DFT results

GGA-PBE run on SnMg₂SiP₄ (C2) finished: mass density = 2.850 g cm⁻³, average nearest-neighbor distance = 2.383 Å, a = 12.44 Å, lattice parameter b = 5.834 Å, c = 11.61 Å, β angle of the conventional unit cell = 117.9 deg
r²SCAN run on TaW₂ZrSi₈ (C222) finished: mass density = 8.216 g cm⁻³, average nearest-neighbor distance = 2.520 Å, a = 4.736 Å, lattice parameter b = 8.570 Å, c = 8.610 Å, average W-site bond length (14 nearest neighbors) = 2.874 Å
GGA-PBE run on TiLa₂PbO₆ (R3̄) finished: mass density = 6.786 g cm⁻³, average nearest-neighbor distance = 2.125 Å, a = 6.129 Å, c = 14.19 Å, average Pb-site bond length (6 nearest neighbors) = 2.533 Å
LDA run on PbSnSi₁₄ (P4̄2m) finished: mass density = 3.493 g cm⁻³, average nearest-neighbor distance = 2.384 Å, a = 5.550 Å, c = 11.10 Å, average Pb-site bond length (4 nearest neighbors) = 2.553 Å
GGA-PBEsol run on ZrRb₄Se₄ (P4̄3m) finished: mass density = 3.747 g cm⁻³, average nearest-neighbor distance = 2.944 Å, a = 6.924 Å, average Zr-site bond length (4 nearest neighbors) = 2.527 Å
GGA-PBEsol run on In₅RhGd (P4/mmm) finished: mass density = 8.837 g cm⁻³, average nearest-neighbor distance = 2.867 Å, a = 4.600 Å, c = 7.408 Å, average Gd-site bond length (12 nearest neighbors) = 3.220 Å; vs experiment: a = 4.606, c = 7.439 Å (single crystal, single-crystal X-ray diffraction)
GGA-PBEsol run on ordered Ga₀.₇₅Al₀.₂₅As (P1), ordered, space group Cm, 42% unlike pairs finished: mass density = 4.835 g cm⁻³, average nearest-neighbor distance = 2.459 Å
GGA-PBEsol run on HfV2N3 (P-3m1) finished: mass density = 9.457 g cm⁻³, average nearest-neighbor distance = 2.095 Å, a = 3.013 Å, c = 7.202 Å, average V-site bond length (6 nearest neighbors) = 2.078 Å